Simulation summary

PBEsol+DMFT run on VSe (P63/mmc), +2% uniaxial strain along [0001], other dimensions held (remark: not the ground state) finished: largest persistent d-electron local moment in the paramagnet = 2.965 μ_B, max. d-shell μ_inst = 3.110 μ_B
r2SCAN+rVV10 run on SrBa₂Br₅Cl (Cm, no. 8) (remark: doubtful) finished: effective mass of electrons = 0.78 mₑ
GFN1-xTB (tight binding) run on Pb₃CdTe₄ (C2/m, no. 12) finished: volume = 30 A^3/atom
G0W0+BSE run on KNaBa₂Br₆ (R3, no. 146) finished: refractive index at λ = 589 nm from the Bethe–Salpeter equation = 1.740
r2SCAN+D3(BJ) run on Ba2SrV2O8 (R-3m) (remark: doubtful: it includes the strain energy of another functional's geometry) finished: E_f = -3.2 eV atom⁻¹
DFT-r2SCAN run on RhIrCu₄ (P4/mmm, no. 123) finished: e-ph resistivity at 300 K (I ∥ ab) = 10.86 μΩ·cm, c-axis resistivity due to electron-phonon scattering at 300 K = 27.20 μΩ·cm, EPC constant λ = 0.311, average distance an electron travels between collisions at 300 K = 6.474 nm
PET-OMat-S (machine-learned potential) run on Cs₂Au₂TeSe₅ (C2, no. 5) finished: volume = 36 A^3/atom
MACE-MPA-0 (machine-learned potential) run on Ca₂IrRhAg (Cm, no. 8) finished: volume = 22 A^3/atom
optB88-vdW run on SrCaN4 (C2) finished: DOS within ~0.2 eV of E_F = 0.451 states/eV per atom
CAM-B3LYP run on M'-yttrium tantalate, -1% biaxial strain in the (100) plane finished: theoretical energy gap = 8.9 eV [experimental value: YTaO4 (P2/c): optical gap = 5.1 eV (at an unstated temperature, from absorption and luminescence, on a powder)]
optB88-vdW run on α-vanadia finished: theoretical minimum direct band gap = 2.082 eV [experimental value: smallest direct gap = 2.3 eV (powder, diffuse reflectance)]
SOGGA run on Sn₅GeSi₃C (Cm, no. 8), -4.5% biaxial strain in the (001) plane finished: volume = 23 A^3/atom